Calculated properties

TlInS$_2$-III in P6$_3$/mmc, No. 194 | PBE0@PBE | computed direct band gap 2.567 eV [experiment: TlInS2 (monoclinic layered, C2/c): smallest direct gap 2.28 eV (300 K, optical measurements)]
PtSeTe(11$\bar{2}$0) surface in P3m1, No. 156, 7.8-Å-thick slab | GGA-PBE | electron work function 4.9 eV
Fe$_2$PtPd in Pmmm, No. 47 | GGA-PBE | electronic density of states near the Fermi level (within about 0.2 eV) 0.621 states/eV per atom | average Fermi velocity 4.496 10⁵ m/s | spin polarization ratio near the Fermi energy -46.99 % | maximum local spin moment 2.902 Bohr magnetons
W$_4$S$_4$Se$_3$Te in Pm, No. 6 | GFN1-xTB (tight binding) (remark: doubtful: it relaxed to a cell whose proportions differ from the given one's by over 8%) | bulk modulus B 66 GPa
In$_2$Al$_2$N$_3$As(010) surface in Cm, No. 8, 5.3-Å-thick slab | GGA-PBEsol | computed electronic band gap 0.5 eV
Pd2Zn in Pnma, (010) surface, 4.2 Å film | GGA-PBE | electron work function 4.7 eV
B1 YN(001) surface, 4.9-Å-thick slab | GGA-PBE (remark: doubtful: it includes the strain energy of another functional's geometry) | E$_{surf}$ 0.9 J/m^2
NbMoSe$_4$ in Cm, No. 8 | GGA-PBE (remark: doubtful) | electronic density of states near the Fermi level (within about 0.4 eV) 0.477 states/eV per atom
ordered In$_{0.5}$Ga$_{1.5}$S$_3$ in R3, No. 146, neutral In$_\text{Ga}$ center (site 3 of 3), 30-atom cell, chemical potentials of the pure elements | DFT-LDA (remark: doubtful: it includes the strain energy of another functional's geometry) | E$_{form}$ -0.1 eV
Bi$_2$Te$_3$, 2D slab | GGA-PBE | electron effective mass 0.09 m_0
AlNbN$_2$Br$_2$ in Pm, No. 6, 2D slab, 2-layer-thick film | PBE+D3(BJ) | computed direct band gap 1.929 eV
Si$_5$C$_3$ in P$\bar{4}$3m, No. 215, neutral Si$_\text{i}$ center, 32-atom supercell, C-rich conditions | r²SCAN | E$_{form}$ 3.0 eV
Mn$_2$NF in R$\bar{3}$m, No. 166, O$_\text{F}$ center, site fraction 1/7 | HSE (remark: not the ground state; doubtful: the cells may be in different spin or electronic states, so their differences needn't come from the stated change) | total spin magnetic moment of the cell 51 Bohr magnetons | maximum local spin moment 4.034 Bohr magnetons
Cd8SSeTe6 in Pmm2 | AM05 | electron effective mass 0.06 m_0
TaGaP in P-62m, As substituting for P (next to 3 Ga and 6 Ta), 11.1% As | DFT-LDA | electronic density of states near the Fermi level (within about 0.4 eV) 0.482 states/eV per atom
AgBiOCl$_2$ in Cmcm, No. 63, 2D slab, 1-layer | rev-vdW-DF2 | cleavage energy 0.9 J/m^2
K$_2$PdCl$_4$ in P4/mmm, No. 123, neutral Va$_\text{K}$ center, calculated in a cell of 28 atoms | GGA-PBEsol | computed largest energy gap near the Fermi level 1.559 eV | computed energy gap between occupied and unoccupied states 0.000 eV [experiment: undoped K2PdCl4 (P4/mmm): optical gap 1.83 eV (single crystal, 8 K, optical absorption)]
CoS2 in Pa-3, (001) surface, 8.1 Å film | GGA-PBEsol | magnetic moment per atom 0.0 μ_B/atom
ordered ZrSi$_{1.5}$Ge$_{2.5}$ in I$\bar{4}$m2, No. 119 | GGA-PBEsol | volumetric mass density 4.379 g/cm3 | average nearest-neighbor distance ⟨d$_{NN}$⟩ 2.451 Å | cell length a 3.938 Å | length of lattice vector c 30.81 Å | mean bond length at the Zr site for 4-fold coordination 2.652 Å
ordered WS$_{1.5}$Se$_{0.5}$, 2D slab | HSE06@PBE (remark: doubtful) | E$_{vac}$ − E$_{CBM}$ 3.1 eV
ZnHgSeTe(11$\bar{2}$0) surface in R3m, No. 160, 8.6-Å-thick slab | r²SCAN | ionization potential 5.5 eV
VTiSi2 in Pmmm, neutral Ti vacancy, 32-atom cell, from the pure elements | r²SCAN | E$_{form}$ 2.2 eV
orthorhombic GeS, 2D slab, 2-layer-thick film | rVV10 | cleavage energy 0.5 J/m^2
KAgAlF$_5$ in Pmmm, No. 47 | PET-MAD-S 1.6 (machine-learned potential) | maximum zone-centre vibrational frequency of the computational cell 648.0 cm-1
Pt$_6$GaSn in P4/mmm, No. 123, In$_\text{Sn}$ center, site fraction 1/4 | optB88-vdW | electronic density of states near the Fermi level (within about 0.4 eV) 0.512 states/eV per atom
ZrMoN2 in P-6m2, (11-20) surface, 5.9 Å film | GGA-PBEsol | E$_{surf}$ 2.4 J/m^2
MgZnGe$_4$O$_{10}$ in Amm2, No. 38 | GGA-PBE | volumetric mass density 5.048 g/cm3 | average nearest-neighbor distance ⟨d$_{NN}$⟩ 1.886 Å | cell length a 9.908 Å | lattice parameter b 3.644 Å | length of lattice vector c 9.842 Å | mean bond length at the Mg site for 6-fold coordination 2.090 Å
MgSiP$_2$O$_8$ in Amm2, No. 38, neutral O$_\text{i}$ center, 24-atom cell, chemical potentials of the pure elements | SevenNet-l3i5 (machine-learned potential) | E$_{form}$ 2.3 eV
ordered In$_{0.75}$Ga$_{0.25}$P in Amm2, No. 38 | r2SCAN+D3(BJ) | bulk modulus B 76 GPa
AgCuS in Cmcm, No. 63 | GGA-PBEsol (remark: doubtful: the gap is so narrow that the bands may be crossed or inverted) | computed electronic band gap 0.1 eV [experiment: AgCuS (room-temperature orthorhombic (beta), Cmc21): band gap 0.9 eV (optical diffuse reflectance)]
GeSi$_2$ in P3m1, No. 156, Al$_\text{Ge}$ center (site 2 of 2), site fraction 1/8 | GGA-PBE | cell length a 3.927 Å | length of lattice vector c 9.664 Å | mean distance between the dopant and its 4 nearest neighbours 2.439 Å | lattice volume change on a per-atom basis 0.568 %
Al$_8$P$_3$As$_2$Sb$_3$ in P3m1, No. 156 | GGA-PBE | cell length a 4.111 Å | length of lattice vector c 27.13 Å